(100)-oriented BaAl₄ surface (I4/mmm, #139) by PBEsol => surface energy 0.89 J/m2
AgHg₂InSe₄ (I4̄2m, #121) by r2SCAN+rVV10 => density 6.89 g/cm³, energy above competing phases 13 meV/atom, cohesive energy 2.63 eV/atom, states at Fermi level 0.00 per eV per atom
AlB₂ (P6/mmm, #191) by PBEsol => volume 8.5 Å³/atom
Mg₄HgSe₅ (R3m, #160) by r2SCAN+rVV10 => volume 26.6 Å³/atom
eta-Hf₃N₂, dilute Co impurity by PBEsol => heat of solution of Co 1.42 eV, heat of solution of Co at saturation 2.36 eV, change of volume by one atom of Co 9.6 Å³
Nb₃AsTe₃ (P6₃/m, #176) by PBEsol => shear modulus 52 GPa, Young's modulus 127 GPa
SrAl₂O₄ (P2₁, #4), interstitial magnesium by r2SCAN, against HSE06's band edges => defect's donor level, below the conduction-band bottom 0.59 eV, defect's deepest level, from the nearer band edge 0.59 eV
ZnCrP₂O₇ (P1̄, #2) by HSE06 => calculated band gap 4.23 eV
Co₂VSn (Fm3̄m, #225) by r2SCAN => energy of formation -0.08 eV/atom
HoRh (Pm3̄m, #221) by r2SCAN => root-mean-square Fermi velocity 6.02 10⁵ m/s, plasma frequency along a 4.60 eV, plasma frequency along b 4.60 eV, plasma frequency along c 4.60 eV
(100)-oriented MnIrO₄ surface (I4₁md, #109) by the study of adsorption in HSE06 (starting from r2SCAN's structures) => adsorption energy of NH3 by HSE06 -2.11 eV
Nb₃Te₄ (P6₃/m, #176) by LDA => volume 24.8 Å³/atom; vs measured: volume = 25.69 Å³/atom (diffraction)